DFT results

Q: What does r2SCAN+rVV10 give for monoclinic V$_2$NiMnO$_7$ (C2) (remark: not the ground state)?
A: The largest on-site spin moment is 4.135 μB.

Task: estimate the DFT-r2SCAN result for FePbTeO6 (P-31c).
Answer: largest on-site spin moment 1.789 μB and energy difference ΔE with respect to the P312 ordered configuration -0.875 meV per atom

Q: What does DFT-r2SCAN give for tetragonal RhK$_2$CsO$_2$ (I4/mmm) (+1% equibiaxial strain in (001))?
A: The largest on-site spin moment is 1.396 μB, the strain-induced change in total energy is 0.577 meV per atom and the average of the two in-plane principal stresses (tension taken as positive) is 0.508 GPa.

Task: estimate the PBEsol+U result for rhombohedral MnAg$_2$SeO$_6$ (R3) (parallel spin alignment).
Answer: largest on-site spin moment 2.605 μB

Task: estimate the DFT-HSE06 result for monoclinic Hg$_3$Mn$_2$Se$_2$Te$_3$ (C2/m).
Answer: largest on-site spin moment 3.994 μB

Q: What does PBEsol0 give for A-Nd$_2$O$_3$?
A: The largest on-site spin moment is 2.822 μB.
Measurements on it find an ordered moment of 1.87 μB (trigonal A-type, ceramic, for Nd, 0.28 K, neutron powder diffraction).

Q: What does DFT-HSE06 give for trigonal SnFe$_2$Ba$_3$O$_9$ (P$\bar{3}$m1)?
A: The largest on-site spin moment is 3.722 μB.

Task: estimate the DFT-r2SCAN result for CaBi3Fe3TiO12 (R3).
Answer: largest on-site spin moment 4.018 μB

Q: What does HSE06+D3(BJ) give for monoclinic V$_2$ZrSnSe$_8$ (P2/m) (pressure: 1 GPa)?
A: The largest on-site spin moment is 1.421 μB.

Q: What does GAM give for trigonal NpH$_3$ (P$\bar{3}$m1) (+3.6% equibiaxial strain in (0001))?
A: The largest on-site spin moment is 3.804 μB.

Task: estimate the DFT-PBEsol result for monoclinic NiMg$_4$O$_5$ (C2/m) (collinear up-up-down state).
Answer: largest on-site spin moment 1.522 μB and ΔE with respect to the FM-start solution 6.741 meV per Ni atom

Task: estimate the DFT-r2SCAN result for Cs2Co2Si2O7 (Pnn2).
Answer: largest on-site spin moment 2.610 μB

Q: What does r2SCAN+rVV10 give for monoclinic CrAsS$_4$ (C2/m) (relaxed from C2)?
A: The largest on-site spin moment is 2.821 μB and the energy relative to the C2/m (form 1) phase is 0.000 meV per atom.

Q: What does DFT-PBEsol give for orthorhombic BiMnLiO (Pmma)?
A: The largest on-site spin moment is 2.969 μB.

Task: estimate the optB88-vdW result for Ca2NiO4 (Fd-3m) (on the lattice of Sr2NiO4).
Answer: largest on-site spin moment 1.940 μB

Q: What does ωB97X give for rhombohedral VSrF$_6$ (R$\bar{3}$m)?
A: The largest on-site spin moment is 0.941 μB.